DFT results

Task: estimate the DFT-PBE result for Ga2MgSc2 (space group P4/mbm, tetragonal).
Answer: volume 20.1 Å^3/atom
Experiment gives Ga2MgSc2 (P4/mbm) a volume of 20.07 Å³/atom (293 K, diffraction).

Q: What does HSE06, with the vacuum from r²SCAN+rVV10 give for AgBrOPb(001) (space group P4/nmm, tetragonal)?
A: The ionization potential from the HSE06 hybrid functional is 5.14 eV and the HSE06 electron affinity of the most stable surface is 3.89 eV.

Task: estimate the DFT (r2SCAN) result for KBaCa2Sb2F (space group P4/nmm).
Answer: volume 33.4 Å^3/atom

Task: estimate the DFT (r2SCAN) result for α-Al2BaGe2(001).
Answer: surface energy 0.77 J/m²